DFT results

Y<sub>2</sub>PoTe (P4/mmm) was studied in rev-vdW-DF2, where its average volume per atom equals 30.4 Å^3/atom.
TiHfAsP (P-3m1) was studied in PET-MAD-S 1.6 (machine-learned potential), where its average volume per atom equals 17.5 Å^3/atom.
Within r2SCAN+rVV10, Pb3GeSe4 (Pm) is found to have an average volume per atom of 29.9 Å^3/atom.
Within PET-OMat-S (machine-learned potential), PdAs<sub>2</sub>O<sub>6</sub> (P-31m) is found to have an average volume per atom of 11.1 Å^3/atom.
Fe6NiPtN2 (Fm-3m) was studied in GGA-PBEsol, where its average volume per atom equals 10.7 Å^3/atom.
perovskite FeCaO<sub>3</sub> (Pnma) was studied in r²SCAN, where its average volume per atom equals 10.5 Å^3/atom.
Within r2SCAN+D4+SOC, AuBa<sub>3</sub> (R-3m) is found to have an average volume per atom of 54.2 Å^3/atom.
TaZn<sub>2</sub>N<sub>3</sub> (C2/m) was studied in r²SCAN, where its average volume per atom equals 10.5 Å^3/atom.
Tl<sub>2</sub>NaKO<sub>2</sub> (Cm) was studied in r2SCAN+D3(BJ)-ATM, where its average volume per atom equals 21.4 Å^3/atom.
Ba3AsPO2Se6 (P3m1) was studied in HSE, where its average volume per atom equals 28.8 Å^3/atom.
Within r2SCAN+D3(BJ), InPtF<sub>6</sub> (C2/m) is found to have an average volume per atom of 14.1 Å^3/atom.
Within PET-OMAD-S (machine-learned potential), Cd<sub>3</sub>Ag<sub>2</sub>Au<sub>4</sub> (C2/m) is found to have an average volume per atom of 17.6 Å^3/atom.
Within GGA-PBEsol, ZnCdMgTe<sub>3</sub> (Cm) is found to have an average volume per atom of 31.7 Å^3/atom.
Within GGA-PBEsol, Sc<sub>5</sub>GeS<sub>5</sub> (C2/m) is found to have an average volume per atom of 19.1 Å^3/atom.
Within MACE-MPA-0 (machine-learned potential), Sn<sub>3</sub>Pt<sub>2</sub> (R-3c) is found to have an average volume per atom of 23.6 Å^3/atom. When Sn3Pt2 (P63/mmc) is measured, the volume is 21.08 Å³/atom (diffraction).
Within GGA-PBEsol, Bi2WO6 (C2/m) is found to have an average volume per atom of 13.8 Å^3/atom. As measured, it has a volume of 14.40 Å³/atom (diffraction).